B3LYP gives hexagonal MoN2 [P63/mmc, no. 194] a calculated Eg (direct) of 2.056 eV.
DFT-LDA gives TlGaTe2 [P3m1] (remark: doubtful: the gap is so narrow that the bands may be crossed or inverted) a calculated Eg (direct) of 0.389 eV.
DFT-LDA predicts that orthorhombic Bi3YO4Se2 [Amm2, no. 38] ((001) biaxial strain, ε∥ = +1%, ε⊥ = 0) has a calculated Eg (direct) of 1.716 eV.
HSE predicts that Al5P4As [I-4] has a calculated Eg (direct) of 2.690 eV.
PBEsol0 gives monoclinic Ca4Si2Se7S [Pm, no. 6] (+1.6% equibiaxial strain in (100)) a calculated Eg (direct) of 4.020 eV.
WC predicts that half-Heusler PdTiGe (+1.5% equibiaxial strain in (110)) has a calculated Eg (direct) of 1.253 eV.
r²SCAN+D4 gives monoclinic Li3H3P2 [Pm, no. 6] (remark: doubtful) a calculated Eg (direct) of 2.127 eV.
TASK predicts that Al4P2AsSb [R3m] has a calculated Eg (direct) of 1.908 eV.
HSE gives orthorhombic Pb2SrF6 [Immm, no. 71] a calculated Eg (direct) of 6.247 eV.
DFT-LDA gives hexagonal SiC [P-6m2, no. 187] (+1% strain applied along the [11-20] axis) a calculated Eg (direct) of 1.767 eV. Experimentally, unstrained SiC (cubic, F-43m) has a smallest direct gap of 6.0 eV (300 K).
DSH gives ScPO4 [Cmmm] a calculated Eg (direct) of 4.482 eV.
rev-vdW-DF2 gives tungstenite (WS2) [P63/mmc, no. 194] (applied [11-20]–[0001] shear of +3.38%) a calculated Eg (direct) of 1.809 eV. Experiment gives WS2 (P63/mmc) a smallest direct gap of 1.97 eV (roughly, as the A exciton's energy, at an unstated temperature, by spectroscopic ellipsometry, on exfoliated multilayer flakes).
mBEEF predicts that trigonal Sr3OSe2 [P-3m1, no. 164] has a calculated Eg (direct) of 3.421 eV.
r²SCAN predicts that tetragonal Ag2MgSiTe4 [I-42m, no. 121] has a calculated Eg (direct) of 0.984 eV.
B1WC gives hexagonal LuNaO2 [P63/mmc, no. 194] (+2% axial strain along [1-100] at fixed cross-section) a calculated Eg (direct) of 4.867 eV.
r²SCAN gives rhombohedral InNaSeTe [R3m, no. 160] a calculated Eg (direct) of 0.809 eV.
GW (G₀W₀@PBEsol) gives trigonal Mg2SeTe [P3m1, no. 156] (-1% equibiaxial strain in (0001)) a calculated Eg (direct) of 2.995 eV.
HSE predicts that Rb2NaLiS2 [P-4m2] (on the lattice of K2NaLiS2) has a calculated Eg (direct) of 4.230 eV.
DD-RSH-CAM predicts that ZnSiS3 [R-3] has a calculated Eg (direct) of 3.134 eV.
HSE predicts that tetragonal Mg2NaRbAs2 [P4mm, no. 99] has a calculated Eg (direct) of 1.531 eV.
RS-DDH gives trigonal BiTlMgCl6 [P312, no. 149] (-1.2% equibiaxial strain in (11-20)) a calculated Eg (direct) of 5.473 eV.
HSE gives Sc2ZnGeO6 [R-3] a calculated Eg (direct) of 5.803 eV.
TASK predicts that orthorhombic CdNa2Br4 [Cmmm, no. 65] has a calculated Eg (direct) of 5.022 eV.
HISS+SOC gives rhombohedral Al2In2AsSb3 [R3m, no. 160] a calculated Eg (direct) of 0.389 eV.
SCAN0 gives monoclinic ZrMgLi2Se4 [P2/m, no. 10] a calculated Eg (direct) of 2.244 eV.
GGA-PBEsol gives KTlAgTaSe4 [I222] a calculated Eg (direct) of 1.776 eV.
B3LYP predicts that MgCd4Se3Te2 [R3m] has a calculated Eg (direct) of 1.339 eV.
GGA-PBEsol gives tetragonal Li5PSe [P4/mmm, no. 123] a calculated Eg (direct) of 2.007 eV.
HISS gives orthorhombic CuLa2PS5 [Ima2, no. 46] a calculated Eg (direct) of 3.270 eV.
HSE predicts that ZrSe2 [Pbca] has a calculated Eg (direct) of 1.347 eV. Measurements on ZrSe2 (P-3m1) find a smallest direct gap of 1.61 eV.
PBEsol0 predicts that Ca2HfSnO6 [C2/m] has a calculated Eg (direct) of 6.551 eV.
HSE gives In5AsSb4 [I-4] a calculated Eg (direct) of 0.271 eV.